DFT results

PET-OMAD-S (machine-learned potential) gives ordered Ga0.4Al0.6N in I4/mmm (external pressure of 6 GPa) a mean lattice thermal conductivity at 300 K of 27.48 W/(m K), a lattice thermal conductivity across the c axis at 300 K of 29.80 W/(m K) and a mean lattice thermal conductivity at 300 K with a single isotope of each element of 27.65 W/(m K).

r2SCAN meta-GGA gives PdCuIn4 in I422 a resistivity from phonons at 300 K (in the basal plane) of 11.26 μΩ cm, a resistivity from phonons at 300 K (along c) of 12.97 μΩ cm, an electron-phonon coupling constant λ of 0.605 and an electrons' mean free path at 300 K of 9.052 nm.

DFT (PBEsol) predicts that La2Ru3Pt in R-3m has a density of states within about 0.2 eV of the Fermi level of 0.726 states/eV per atom, a shear modulus (Hill average) of 38.83 GPa, a Young's modulus (Hill average) of 108.0 GPa, an elastic constant C11 of 223.5 GPa, an elastic constant C12 of 174.8 GPa and an elastic constant C13 of 111.5 GPa.

HSEsol predicts that Ga4AlAsP4 in R3m has a calculated smallest direct gap of 2.155 eV.

SCAN predicts that ordered Sn0.375Si0.125Ge0.5 in Amm2 has a density of states within about 0.2 eV of the Fermi level of 0.061 states/eV per atom.

DFT (PBEsol) predicts that YTeH in P-6m2 (-3.6% uniaxial strain along [0001]) has a volume of 18 Å³ per atom.

vdW-DF-cx gives Rh2CdHg3 in Cmmm (-3% uniaxial strain along [010]) a density of states within about 0.2 eV of the Fermi level of 0.397 states/eV per atom.

HSE06 hybrid DFT predicts that MgPb2S2Se in Immm has a volume of 24 Å³ per atom.

r2SCAN meta-GGA predicts that Zr4CN in Cmmm (-1% biaxial strain in the (010) plane) has a volume of 16 Å³ per atom.

r2SCAN meta-GGA predicts that Zn4Si in Im-3m has a formation energy of 0.3 eV per atom.

In experiments on unstrained GeBi4Te7 (layered, alternating Bi2Te3 quintuple and GeBi2Te4 septuple layers, PbBi4Te7 type, P-3m1), the band gap is 0.17 eV (single crystal, 23 K, ARPES). B3PW91 predicts that GeBi4Te7 in P-3m1 ([1-100], [0001] shear strain component = +1.5%) has a calculated smallest direct gap of 1.351 eV.

DFT (PBEsol) predicts that Sc2Co5IrB4 in Cmmm (remark: doubtful: the cell and its end members may not have kept one structure) has an energy of mixing from ScIr3B2 and ScCo3B2 in the P6/mmm structure of -0.226 meV/atom.

PBEsol+SOC gives CaPt5 in P6/mmm a density of states within about 0.2 eV of the Fermi level of 0.613 states/eV per atom.

rVV10 predicts that RuNO2F6 in Cmmm (external pressure of 4.5 GPa) (remark: doubtful: it relaxed to a cell whose proportions differ from the given one's by over 8%) has a calculated band gap of 1.1 eV.

DFT (PBEsol) predicts that Ga2BP3 in P3m1 (+2.4% uniaxial strain along [0001]) has a calculated smallest direct gap of 0.945 eV.

DFT (PBEsol) predicts that Mo2Ru3Ni in P-6m2 has a density of states within about 0.2 eV of the Fermi level of 1.147 states/eV per atom, a spin polarisation near the Fermi level of -9.58 % and a largest spin moment on one atom of 0.232 μB.